Calculated properties

* Hf₃ZrCN₃ (space group I4mm): HSE06 hybrid DFT near-Fermi-level density of states (DOS, window half-width ≈ 0.2 eV) 0.217 states/eV per atom
* Zr₂As (space group I4/mmm), at p = 4 GPa: DFT-LDA near-Fermi-level density of states (DOS, window half-width ≈ 0.2 eV) 0.557 states/eV per atom
* LaPtIn₃ (space group I4mm), biaxially strained by +1% in the (001) plane: HISS near-Fermi-level density of states (DOS, window half-width ≈ 0.2 eV) 0.367 states/eV per atom, strain energy per atom 1.096 meV per atom, average of the two in-plane principal stresses (tension taken as positive) 0.700 GPa
* La3FeIn (space group P4mm): AM05 near-Fermi-level density of states (DOS, window half-width ≈ 0.2 eV) 0.847 states/eV per atom
* ordered Hf₀.₇₅Ti₀.₂₅N (space group I4/mmm): OFR2 near-Fermi-level density of states (DOS, window half-width ≈ 0.2 eV) 0.356 states/eV per atom
* YCuAu₂ (space group I4/mmm): r2SCAN meta-GGA near-Fermi-level density of states (DOS, window half-width ≈ 0.2 eV) 0.471 states/eV per atom, average Fermi velocity 7.628 10⁵ m/s, ħω_p (directional average) 6.553 eV, in-plane Drude plasma frequency 6.543 eV, bare c-axis plasma frequency ωp,c 6.572 eV, ⟨ρλ⟩ (orientational average) 9.716 10⁻¹⁶ Ω m²
* B31 nickel monosilicide, biaxially strained by +1.5% in the (001) plane: BEEF-vdW near-Fermi-level density of states (DOS, window half-width ≈ 0.2 eV) 0.283 states/eV per atom, strain energy per atom 4.194 meV per atom, average of the two in-plane principal stresses (tension taken as positive) 3.773 GPa
* VMnAl (space group I4mm): LAK near-Fermi-level density of states (DOS, window half-width ≈ 0.2 eV) 0.887 states/eV per atom, average Fermi velocity 2.589 10⁵ m/s
* NbSn₂S₆ (space group R3̄): HSE06+D3(BJ) near-Fermi-level density of states (DOS, window half-width ≈ 0.2 eV) 0.199 states/eV per atom, shear modulus (VRH average) 27.85 GPa, Young's modulus (Voigt–Reuss–Hill average) 69.25 GPa, C11 143.3 GPa, C12 42.38 GPa, C13 15.88 GPa
* SiW (space group P4/nmm): DFT-LDA near-Fermi-level density of states (DOS, window half-width ≈ 0.2 eV) 0.233 states/eV per atom, average Fermi velocity 4.885 10⁵ m/s
* CaMn₂Sb₂ (space group P2₁/m), at the lattice parameters of CaMn₂Bi₂: MS0 near-Fermi-level density of states (DOS, window half-width ≈ 0.2 eV) 0.487 states/eV per atom, degree of spin polarisation around EF -10.22 %, largest on-site spin moment 3.856 Bohr magnetons; vs observed: unstrained CaMn2Sb2 (P-3m1): ordered moment 3.4 μB (for Mn, neutron diffraction)
* Mg₃RuNi₂In₃ (space group P6̄2m): r²SCAN+rVV10 near-Fermi-level density of states (DOS, window half-width ≈ 0.2 eV) 0.647 states/eV per atom
* BaLaZn₂Si₂ (space group P3̄m1), biaxially strained by +1% in the (0001) plane: HSE06 hybrid DFT near-Fermi-level density of states (DOS, window half-width ≈ 0.2 eV) 0.476 states/eV per atom, strain energy per atom 2.374 meV per atom, average of the two in-plane principal stresses (tension taken as positive) 1.421 GPa
* Hf₃TaP (space group Pm3̄m): WC near-Fermi-level density of states (DOS, window half-width ≈ 0.2 eV) 0.706 states/eV per atom
* La₂Bi (space group I4/mmm): GGA-PBEsol near-Fermi-level density of states (DOS, window half-width ≈ 0.2 eV) 1.398 states/eV per atom
* Ba3MgAg2 (space group P4/mmm): GGA-PBEsol near-Fermi-level density of states (DOS, window half-width ≈ 0.2 eV) 0.993 states/eV per atom, shear modulus (VRH average) 13.27 GPa, Young's modulus (Voigt–Reuss–Hill average) 33.54 GPa, C11 40.18 GPa, C12 14.82 GPa, C13 16.99 GPa
* B2 PdAl (space group Pm3̄m), biaxially strained by +2.4% in the (001) plane: HISS near-Fermi-level density of states (DOS, window half-width ≈ 0.2 eV) 0.248 states/eV per atom, average Fermi velocity 13.32 10⁵ m/s
* Sc₂IrZn (space group Fm3̄m): HSE06 hybrid DFT near-Fermi-level density of states (DOS, window half-width ≈ 0.2 eV) 0.431 states/eV per atom, average Fermi velocity 6.249 10⁵ m/s
* Ru4Al3Ge (space group P4/mmm), on the lattice of Fe4Al3Ge: GGA-PBEsol near-Fermi-level density of states (DOS, window half-width ≈ 0.2 eV) 0.555 states/eV per atom
* CoNiZnGa (space group I-4m2): MVS near-Fermi-level density of states (DOS, window half-width ≈ 0.2 eV) 0.616 states/eV per atom, average Fermi velocity 3.627 10⁵ m/s
* CaAg₂Ge₂ (space group I4/mmm), uniaxially strained by +2% along [110]: OFR2 near-Fermi-level density of states (DOS, window half-width ≈ 0.2 eV) 0.290 states/eV per atom, strain energy per atom 1.289 meV per atom, axial stress under uniaxial loading (tensile positive) 1.061 GPa
* Sc₃Rh₂Pt (space group P4/mmm): rev-vdW-DF2 (remark: doubtful) near-Fermi-level density of states (DOS, window half-width ≈ 0.2 eV) 0.479 states/eV per atom
* ZrRhNiCu (space group Pmmm), +4.5% uniaxial strain along [001]: r2SCAN meta-GGA near-Fermi-level density of states (DOS, window half-width ≈ 0.2 eV) 0.188 states/eV per atom, average Fermi velocity 4.076 10⁵ m/s, strain energy per atom 15.08 meV per atom, axial stress under uniaxial loading (tensile positive) 7.948 GPa
* RhPt₄Al₅ (space group P4/m): PBEsol+SOC (remark: doubtful) near-Fermi-level density of states (DOS, window half-width ≈ 0.2 eV) 0.324 states/eV per atom
* MnNbAl (space group P6₃/mmc), at the lattice parameters of TiNbAl: r2SCAN meta-GGA (remark: doubtful) near-Fermi-level density of states (DOS, window half-width ≈ 0.2 eV) 0.548 states/eV per atom
* Ti₂W₅ (space group R3̄m): GGA-PBEsol near-Fermi-level density of states (DOS, window half-width ≈ 0.2 eV) 0.875 states/eV per atom, shear modulus (VRH average) 87.71 GPa, Young's modulus (Voigt–Reuss–Hill average) 235.4 GPa, C11 356.5 GPa, C12 207.9 GPa, C13 177.5 GPa
* TiCo₂Pt (space group P4/mmm), (001) in-plane biaxial strain of -2.25%, no out-of-plane cell relaxation: LDA (VWN) near-Fermi-level density of states (DOS, window half-width ≈ 0.2 eV) 1.006 states/eV per atom, average Fermi velocity 2.712 10⁵ m/s, largest on-site spin moment 0.000 Bohr magnetons
* Ba₄PC (space group P2/m): optB86b-vdW near-Fermi-level density of states (DOS, window half-width ≈ 0.2 eV) 0.744 states/eV per atom
* hexagonal Pd2Ge (space group P-62m), +5.4% shear strain between [0001] and [11-20]: HSE06 hybrid DFT near-Fermi-level density of states (DOS, window half-width ≈ 0.2 eV) 0.189 states/eV per atom, strain energy per atom 12.30 meV per atom, τ 4.861 GPa
* palladium ditelluride (PdTe₂) (space group Pnnm): LAK near-Fermi-level density of states (DOS, window half-width ≈ 0.2 eV) 0.513 states/eV per atom
* V6N (space group P-31m): r²SCAN-L near-Fermi-level density of states (DOS, window half-width ≈ 0.2 eV) 1.381 states/eV per atom
* SrMgSb (space group I4/mmm), on the lattice of CaMgSb: SCAN near-Fermi-level density of states (DOS, window half-width ≈ 0.2 eV) 0.228 states/eV per atom